DFT results

With r2SCAN, we obtain for B4C3V3W2 (P-6m2) a formation energy per atom of -0.51 eV per atom.
Calculations on CCoO6W (Pc) with r²SCAN+U+rVV10 yield a formation energy per atom of -1.61 eV per atom.
With r2SCAN, we obtain for As2O6Pd (P-31m) a formation energy per atom of -1.09 eV per atom.
With r2SCAN, we obtain for F6NbZn (P42nm) a formation energy per atom of -2.96 eV per atom.
Calculations on CaLaFe3O7 (P21) with r2SCAN yield a formation energy per atom of -2.37 eV per atom.
Calculations on As2Co2Pd5Tl (I4/mmm) with r2SCAN yield a formation energy per atom of -0.23 eV per atom.
With r2SCAN, we obtain for BaIn2Pt5 (Pnma) a formation energy per atom of -0.59 eV per atom.
Calculations on C2Er2Lu (P-3m1) with r2SCAN yield a formation energy per atom of -0.51 eV per atom.
Calculations on BaSnSb2S6 (R-3) with r2SCAN yield a formation energy per atom of -0.81 eV per atom.
Calculations on Gd2O7Si2 (P21/c) with r2SCAN yield a formation energy per atom of -3.43 eV per atom.
Calculations on Ag3Bi2Sn5 (Pm) with r²SCAN+rVV10 yield a formation energy per atom of 0.03 eV per atom.
Calculations on GeMo2N4 (Pc) with r2SCAN yield a formation energy per atom of -0.42 eV per atom.
With r²SCAN+rVV10, we obtain for AuGaO5Si (C2/m) a formation energy per atom of -1.81 eV per atom.
Calculations on Fe2GeS8Zn3 (Aem2) with r2SCAN yield a formation energy per atom of -0.66 eV per atom.
With r²SCAN+rVV10, we obtain for As2TeZr2 (Immm) a formation energy per atom of -1.03 eV per atom.
Calculations on MgS (P42/mmc) with r2SCAN yield a formation energy per atom of -1.23 eV per atom. Experimentally, MgS (Fm-3m) has a formation enthalpy of -345 kJ/mol (298 K, thermochemical tables).
Calculations on CuS2Y (P21/c) with r²SCAN+rVV10 yield a formation energy per atom of -1.63 eV per atom.
Calculations on Cu3FeGaRh3O9 (P3m1) with r²SCAN+U yield a formation energy per atom of -1.16 eV per atom.
Calculations on KTe2V (Cmcm) with r2SCAN yield a formation energy per atom of -0.83 eV per atom.
Calculations on C2MoTa2 (P4/nmm) with r2SCAN yield a formation energy per atom of -0.59 eV per atom.
With r²SCAN+rVV10, we obtain for P4Ru3 (Pmn21) a formation energy per atom of -0.62 eV per atom.
With r2SCAN, we obtain for Sc2RhO5 (C2/c) a formation energy per atom of -2.67 eV per atom.
Calculations on Br2CsMn2Sb (Cm) with r2SCAN yield a formation energy per atom of -1.02 eV per atom.
With r2SCAN, we obtain for CuSiZr2 (P4/mbm) a formation energy per atom of -0.58 eV per atom.